Simulation summary

## Bi2Ru2O7 (Fd-3m), -1% biaxial strain in the (001) plane
LDA results
V/N: 12 A^3/atom

## YGaN2 (P-4m2)
r2SCAN results
theoretical minimum direct band gap: 2.231 eV

## PtNiGeSi (Pm, no. 6)
optB88-vdW results
DOS near E$_{F}$ (about ±0.2 eV): 0.369 states/eV per atom

## ordered W$_{0.25}$Mo$_{0.75}$O$_{3}$, isolated sheet
HSE06@PBE results
remark: doubtful
conduction band minimum below the vacuum level: 6.7 eV

## TiSe$_{2}$ (P4$_{2}$/nmc, no. 137), at 4 gigapascals
PBEsol results
N(E$_{F}$): 0.119 states/eV per atom

## Ga$_{2}$AlB$_{3}$N$_{6}$ (R3, no. 146), at 1.5 gigapascals
LDA results
theoretical bandgap: 1.8 eV

## La$_{2}$Si$_{2}$O$_{7}$ (Fd$\bar{3}$m, no. 227)
PBE results
V/N: 12 A^3/atom
experiment: La2Si2O7 (P-1): volume 13.17 Å³/atom (diffraction)

## Cs$_{2}$NaScBr$_{6}$ (Fm$\bar{3}$m, no. 225), lattice fixed to that of Cs$_{2}$NaScI$_{6}$
PBEsol results
theoretical minimum direct band gap: 3.166 eV

## KBiF4 (#65), on the lattice of AgBiF4
HSEsol results
theoretical minimum direct band gap: 5.187 eV

## ordered Ge$_{0.1}$Si$_{0.9}$ (I$\bar{4}$, no. 82)
PBEsol results
K$_{0}$: 91 GPa

## GaNbSe$_{4}$ (P2/m, no. 10), +1.6% isotropic strain within the (100) plane
PBE+D2 results
DOS near E$_{F}$ (about ±0.2 eV): 0.355 states/eV per atom

## ordered Cd$_{0.25}$Zn$_{0.75}$S$_{0.875}$Se$_{0.125}$ (Cm, no. 8), -0.75% isotropic strain within the (010) plane
PET-MAD-S 1.6 (machine-learned potential) results
energy relative to the unstrained structure: 0.849 meV/atom
average in-plane normal stress (+ tensile, − compressive): -0.857 GPa